[HSE06] GaAlAs2 in Pna21: calculated least direct gap = 1.92 eV, density = 4.46 g/cm³, energy above competing phases = 12 meV/atom
[HSE06] PdZnO3 in R-3, No. 148: calculated least direct gap = 3.03 eV, calculated band gap with spin-orbit coupling = 2.89 eV, density = 6.91 g/cm³, energy above competing phases = 73 meV/atom
[r2SCAN+rVV10] ScSbSe3 in P2_1/c, No. 14: calculated least direct gap = 1.26 eV
[HSE06] NbLaO4 in P2_1/c, No. 14: calculated least direct gap = 4.99 eV, calculated band gap with spin-orbit coupling = 4.91 eV, density = 5.99 g/cm³, energy above competing phases = 28 meV/atom [lab value: NbLaO4 (C2/c): optical gap = 4.35 eV (from a fit that allows for excitons, at an unstated temperature, by diffuse reflectance, on a powder); NbLaO4 (monoclinic fergusonite, C2/c): band gap = 4.35 eV (powder, UV-vis diffuse reflectance); NbLaO4 (monoclinic, C2/c): density = 5.906 g/cm³ (powder, X-ray density, XRD unit cell)]
[HSE06] GaCsH3 in P-3m1, No. 164: calculated least direct gap = 3.67 eV, calculated band gap with spin-orbit coupling = 3.10 eV
[PBEsol] full-Heusler TiFe2Si: calculated least direct gap = 0.40 eV [lab value: TiFe2Si (full Heusler L2_1, Fm-3m): band gap = 0.4 eV (film, 300 K, optical absorption)]
[HSE06] Ac2Te3O12 in C2/c, No. 15: calculated least direct gap = 4.25 eV, calculated band gap with spin-orbit coupling = 4.17 eV, density = 6.14 g/cm³, energy above competing phases = 64 meV/atom
[HSE06] NbO5As in P4/n, No. 85: calculated least direct gap = 5.03 eV, calculated band gap with spin-orbit coupling = 4.80 eV
[HSE06] Sr2BaGeO5 in I4/mcm, No. 140: calculated least direct gap = 4.40 eV, calculated band gap with spin-orbit coupling = 4.40 eV, density = 5.54 g/cm³, energy above competing phases = 13 meV/atom
[HSE06] HfMgCu2O4 in Pnnm, No. 58: calculated least direct gap = 3.69 eV, calculated band gap with spin-orbit coupling = 3.59 eV
[HSE06] Mg2BeS3 in Cmc21: calculated least direct gap = 4.90 eV, density = 2.18 g/cm³, energy above competing phases = 42 meV/atom
[HSE06] ZnSnS2Cl2 in P-3m1: calculated least direct gap = 2.79 eV, calculated band gap with spin-orbit coupling = 2.46 eV
[r2SCAN] TiBeCs2S4 in Fddd, No. 70: calculated least direct gap = 2.48 eV
[HSE06] NaP3H2 in Cc, No. 9: calculated least direct gap = 3.01 eV
[HSE06] UGdO4 in I4_1/amd, No. 141: calculated least direct gap = 2.51 eV
[r2SCAN+rVV10] NH4Cd2F5 in P2_1/m, No. 11: calculated least direct gap = 4.36 eV
[HSE06] KMg2ScO4 in P2/m: calculated least direct gap = 5.91 eV
[HSE06] SrCaO4 in C2, No. 5: calculated least direct gap = 5.31 eV
[HSE06] Pr6OsBr10 in P-1 (remark: 4f levels left out): calculated least direct gap = 0.56 eV
[r2SCAN+U] MgV2O6 in Pbcn: calculated least direct gap = 3.27 eV
[HSE06] Nb2Sr7O12 in R32, No. 155: calculated least direct gap = 5.09 eV
[HSE06] FeCuS2 in P-4m2, No. 115: calculated least direct gap = 1.64 eV [lab value: FeCuS2 (I-42d): smallest direct gap = 0.76 eV (film, spectroscopic ellipsometry)]
[HSE06] Nd4Si2O7Te2S in I4_1/amd, No. 141 (remark: 4f levels left out): calculated least direct gap = 3.15 eV
[HSE06] Be2TeSe in I-42d, No. 122: calculated least direct gap = 2.95 eV
[r2SCAN0] Y3SrSi8CN13 in P3, No. 143: calculated least direct gap = 5.22 eV, calculated band gap with spin-orbit coupling = 5.22 eV, density = 4.27 g/cm³, energy above competing phases = 22 meV/atom
[HSE06] GeSi6N4 in P21: calculated least direct gap = 2.87 eV, calculated band gap with spin-orbit coupling = 2.06 eV
[HSE06] Sc2SiO5 in P21/c: calculated least direct gap = 6.22 eV
[HSE06] In4GeTe3Se in Pa-3: calculated least direct gap = 1.28 eV
[HSE06] AlGaLi2O4 in R-3m, No. 166: calculated least direct gap = 6.79 eV, calculated band gap with spin-orbit coupling = 6.72 eV, density = 4.32 g/cm³, energy above competing phases = 41 meV/atom
[HSE06] W3PbRb2O12 in R32, No. 155: calculated least direct gap = 4.05 eV
[HSE06] CsBO2 in P41212: calculated least direct gap = 5.33 eV
[HSE06] AlBe2CuTe4 in Pmn2_1, No. 31: calculated least direct gap = 2.54 eV